First-principles data

compound; symmetry; case; experiment; theory; remark; result
Y3Ag2Al; P-3m1; -; -; PET-OMAD-S (machine-learned potential); -; "shear modulus (Hill average) 27.36 GPa; Young's modulus (Hill average) 72.22 GPa; elastic constant C11 109.2 GPa; elastic constant C12 52.81 GPa; elastic constant C13 38.83 GPa; elastic constant C33 121.7 GPa"
Y2Cu2Ga; Cmmm; -; -; HSE06; without LO-TO splitting; highest zone-center phonon frequency 203 cm⁻¹
8H-SiC; P63mc; -1.5% uniaxial strain along [1-100]; -; r2SCAN; -; mean transverse strain 0.217 %
Li2GeS3; Imm2; -; -; r2SCAN; without LO-TO splitting; highest zone-center phonon frequency 437 cm⁻¹
CaAl2O4; P21/m; +1.6% biaxial strain in the (001) plane; -; rigid-ion Morse (force field); -; lowest optical phonon at the zone centre (negative if imaginary) 159.0 cm⁻¹
RhMo2Ta3; P4/mmm, tetragonal; -; -; r2SCAN; -; "resistivity from phonons at 300 K (in the basal plane) 23.22 μΩ cm; resistivity from phonons at 300 K (along c) 35.13 μΩ cm; electron-phonon coupling constant λ 0.513; electrons' mean free path at 300 K 7.422 nm"
Sn3GaCo4; Pmmm, orthorhombic; -; -; PET-OMat-S (machine-learned potential); -; bulk modulus 128 GPa
Ca3BaO4; Cmmm, orthorhombic; -; -; SCAN+rVV10; -; formation energy -3.11 eV per atom
NbLa3O7; Cmcm, orthorhombic; -; volume 15.01 Å³/atom (diffraction); SevenNet-l3i5 (machine-learned potential); -; volume 15.3 Å³ per atom
MgCd4SeTe4; Imm2; -; -; r2SCAN; -; mean electron effective mass 0.11 electron masses
HfZrZnN; C2/m; -; -; r2SCAN+SOC; doubtful: it includes the strain energy of another functional's geometry; formation energy -1.08 eV per atom
ScZr2Al; P4/mmm; -; -; SevenNet-l3i5 (machine-learned potential); -; bulk modulus 86 GPa